formula & space group & case & functional & remark & result & experimental value \\
\hline
Al(C2H5)3/RhAl(110) with mixed Al/Rh termination & - & - & r2SCAN+rVV10//rev-vdW-DF2 & the same calculation in rev-vdW-DF2 missed its lab check & E_ads (negative if bound) -1.99 eV; formation energy, ΔE_form, using solid Al, CH4 gas and H2 gas as references 2.90 eV & - \\
layered hexagonal (held flat) GaN with Nd on 8.33% of the cation sites & - & stress-free, one quasi-random Ga44Nd4N48 cell & PBEsol & not checked against measurements & a-axis length 3.382 angstrom; lattice constant c 4.763 angstrom & - \\
monoclinic ZrO2 & P21/c & S on O's site, on the 4e site with 3 Zr + 1 O neighbours at a mean 2.21 Å, with the pure elements as reservoirs & HSE06 & not checked against measurements & defect formation energy at mid-gap 4.82 eV; defect charge state q (EF at midgap) 0.00 e; E_f(q = +4, EF = E_VBM) -2.79 eV; E_f(q = +2, EF = E_VBM) 0.45 eV; E_f(q = 0, EF = E_VBM) 4.82 eV; E_f(q = -2, EF = E_VBM) 15.33 eV & - \\
CH4 at the CH3-terminated Si(111) surface, one CH3 per topmost Si & - & coverage 0.87 × 10¹⁴ cm⁻², molecular state & RPBE-D3//r2SCAN+rVV10 & not checked against measurements & adsorption energy E_ads (negative = exothermic) -0.11 eV & - \\
a-In–Ga–Zn–O with cation ratio In:Ga:Zn = 2:1:3 & - & O atom (neighbours Ga at 1.83 Å (which has 4 O), Zn at 1.95 Å (4 O), In at 2.10 Å (6 O); H at 2.20 Å; 2.2 Å from the defect) at interstitial H (charge 0; as H on metal; nearest metals Zn at 1.8 Å, Zn at 1.9 Å, Zn at 2.6 Å, Ga at 2.6 Å and Zn at 3.0 Å) & HSE06 on r2SCAN geometries & a learned potential made the glass; the structure isn't a minimum in HSE06; this form is never the stable one in HSE06 & oxygen-17 isotropic hyperfine coupling (HFC) -21.4 MHz; ¹⁷O HFC tensor principal value of least magnitude -4.3 MHz; ¹⁷O hyperfine coupling Ayy (intermediate-magnitude principal value) -4.5 MHz; ¹⁷O hyperfine coupling Azz (largest-magnitude principal value) -55.3 MHz & - \\
a-In–Ga–Zn–O with cation ratio In:Ga:Zn = 1:2:1 & - & Ga atom (bonded to 4 O; 2.77 Å from the defect) at an O vacancy (charge +2; the missing O was bonded to 2 In and 1 Ga; nearest metals In at 2.4 Å, Ga at 2.6 Å, Ga at 2.8 Å, In at 3.0 Å and Ga at 3.2 Å) & LAK on r2SCAN geometries & such values missed their lab check; a learned potential made the glass & ⁷¹Ga quadrupole coupling constant (C_Q) 19.4 MHz & - \\
additional potassium atom in the amorphous W2N matrix & - & largest-void insertion with ionic relaxation, mean of the per-site values & RPBE on r2SCAN geometries & the same calculation in r2SCAN missed its lab check; a learned potential made the glass; single hops understate the barrier to diffusion & activation energy of the lowest-barrier elementary jump 3.42 eV; solution energy at the saddle point of the lowest-barrier hop, relative to bulk K 5.21 eV & - \\
bare TiN(100) & - & reaction Hf(NMe2)4 → C8H23HfN4* + H* (by C-H scission, with the H going to the surface's N; Hf(NMe2)4 = tetrakis(dimethylamido)hafnium), 1.16 nm² cell & optB88-vdW//r2SCAN+rVV10 & r2SCAN+rVV10 missed its lab check on barriers; crowded by its periodic images & activation energy from the adsorbed state 1.42 eV; apparent barrier (transition state vs. separated reactants) -1.39 eV & - \\
CH2CHCCH adsorbed on Ru(10-11) & - & - & detailed balance with unit sticking on rev-vdW-DF2 & this method missed its lab check on binding energies & desorption rate constant at 200 °C, log10(k/s⁻¹) -26.3; desorption rate constant at 300 °C, log10(k/s⁻¹) -18.4; desorption rate constant at 400 °C, log10(k/s⁻¹) -12.9 & - \\
α-quartz SiO2(0001) surface with 9.7 geminal OH groups per nm² & - & etch step (*O)SiF3 + HBr(g) → *OH + SiBrF3(g) (HBr breaking the last Si-O back bond; once the site has reacted with 1 HF), simulation box with 1.44 nm² in-plane area & rev-vdW-DF2//r2SCAN+rVV10 & not checked against measurements & adsorption energy E_ads before reaction (negative = exothermic) -0.24 eV; energy of reaction for infinitely separated reactants and products 0.23 eV; energy of reaction from infinitely separated reactants to surface-bound products prior to desorption -0.15 eV; E_des of the gaseous product 0.38 eV & - \\
BCl3 on a (2×1)-O overlayer at threefold hollows on Mo(110), θ_O = 1/2 ML & - & coverage 0.89 per nm², reacted: split into BCl2 (on Mo and O) and Cl (on Mo), 1 B-Cl bond opened & rev-vdW-DF2 & not checked against measurements; other products may be lower & reactive adsorption energy from the gas (negative if exothermic) -2.02 eV & - \\
gaseous CF3CCF3 & - & - & ωB97M-V//ωB97X-D3(BJ) & not checked against measurements & first adiabatic ionization energy (cation relaxes to a rearranged structure) 7.94 eV & - \\
splitting of a free SeOCl2 molecule into neutral SeCl2 and O fragments & - & - & CCSD(T)//ωB97X-D3(BJ) & not checked against measurements & bond dissociation energy D_0 3.69 eV & - \\
vanadium disilicide & P6222 & (10-13) slab, outer planes as cut: Si/V2/Si/Si2 at depths of 0.0/0.3/0.7/1.0 Å & RPBE//rev-vdW-DF2 & not checked against measurements & work function 3.87 eV & VSi2 (P6422): work function 4.63 eV (photoemission in ultrahigh vacuum) \\
gas-phase reaction LaBr2 → LaBr + Br & - & - & a collision-limit estimate on r2SCAN-D4//PBE0-D3(BJ) & not checked against measurements; a ground state's spin is unsure & upper-bound log10 k(p→∞) at 200 °C, with k in s⁻¹ -34.3; upper-bound log10 k(p→∞) at 300 °C, with k in s⁻¹ -25.7; upper-bound log10 k(p→∞) at 400 °C, with k in s⁻¹ -19.6 & - \\
amorphous Ga2O3 & - & O atom (bonded to 3 Ga; 2.94 Å from the defect) at an O vacancy holding two H (charge +2; as one H on metal and a hydroxyl; the missing O was bonded to 3 Ga; nearest metals Ga at 1.8 Å, Ga at 1.9 Å, Ga at 2.2 Å, Ga at 2.8 Å and Ga at 2.9 Å) & r2SCAN & not checked against measurements; a learned potential made the glass; without the cell's charged background, about 0.2 eV higher per unit of positive charge; with the core hole its sign may differ & ΔEB(O 1s, initial state) with respect to the pristine-film O average 0.02 eV; initial-state O 1s core-level shift (CLS) from the same atom's binding energy in the pristine structure 0.18 eV & - \\
gas-phase dissociative electron attachment e⁻ + SnMe(OH)3 → Sn(OH)3⁻ + CH3 & - & - & ωB97M-V//ωB97X-D3(BJ) & not checked against measurements & 0 K thermochemical threshold energy -0.06 eV & - \\
a-In–Ga–Zn–O with cation ratio In:Ga:Zn = 5:1:3 & - & O atom (bonded to 4 In; 3.72 Å from the defect) at an O vacancy (charge 0; the missing O was bonded to 2 In, 1 Ga and 1 Zn; nearest metals In at 1.6 Å, In at 2.0 Å, Zn at 2.5 Å, Ga at 2.8 Å and Zn at 3.6 Å) & r2SCAN & such values missed their lab check; a learned potential made the glass; the sign means little, as η is near 1 & nuclear quadrupole coupling constant C_Q of ¹⁷O -2.37 MHz; η (EFG) 0.96 & - \\
fluorite cerium dioxide & - & Mg substitutional on Ce (Mg_Ce) & HSE06 & this charge state isn't settled & shortest Mg–O bond length, q = 0 2.05 angstrom; distance of the Mg atom from the lattice site, charge 0 0.49 angstrom; shortest Mg–O bond length, q = -2 2.35 angstrom; distance of the Mg atom from the lattice site, charge -2 0.03 angstrom & - \\
reaction GeH4(g) + Si2H6(g) → GeH3SiH3(g) + SiH4(g) & - & - & ωB97X-D3(BJ) & - & r(Ge–Si) for the bond formed in the first product 2.36 angstrom; Mayer bond order of the new Ge-Si bond in the first product 0.96; charge on Ge in the first product from Hirshfeld population analysis 0.17 e; new Si–H bond length in the second product 1.48 angstrom; Mayer bond order of the new Si-H bond in the second product 0.96; Hirshfeld (stockholder) charge on the second product's Si atom 0.29 e & - \\
SiO2 on the Si3N4 substrate in model 2 & - & O atom (bonded to 2 Si at 1.69 to 1.70 Å with an angle of 115°; 2.3 Å from the defect's centre; 2.1 Å into the amorphous Si3N4 from the interface) at a Si dangling bond (backed by three N) (charge 0; spin moment 1 μB; 2.3 Å into the amorphous Si3N4 from the interface) in a stack & r2SCAN ΔSCF on HSE06 geometries & atoms' shifts narrowly missed their lab check; one small model of the interface; the mean of any spin-split line; includes this model's interface dipole & O 1s binding energy shift relative to the average inside the defect-free amorphous SiO2 -0.75 eV & - \\
nickel disilicide & Fm-3m & (311) slab, outer planes as cut: Si/Si/Ni/Si at depths of 0.0/0.8/1.2/1.6 Å & RPBE//rev-vdW-DF2 & not checked against measurements & γ_surf (at mid-range chemical potentials) 1.24 J/m2 & - \\
bilayer of α-In2Se3 (fourfold side down) on α-In2Se3 (fourfold side up) midway between AcBbA BcCaB and AcBbA CaAbC stacking & - & atomic planes listed from the bottom, A/B/C for anions and a/b/c for cations & HSE06-D3(BJ) on r2SCAN+rVV10 geometries & not checked against measurements; a layer's own planes slip at some shifts, so it may keep its form only by symmetry; sensitive to the layer spacing, which this method didn't relax & E − E(AcBbA BcCaB) 30.57 meV per unit cell & - \\
the Σ3 (110)/(114)[1-10] asymmetric tilt grain boundary in bcc Nb & - & - & r2SCAN & - & closest Nb-Nb approach 2.46 angstrom & - \\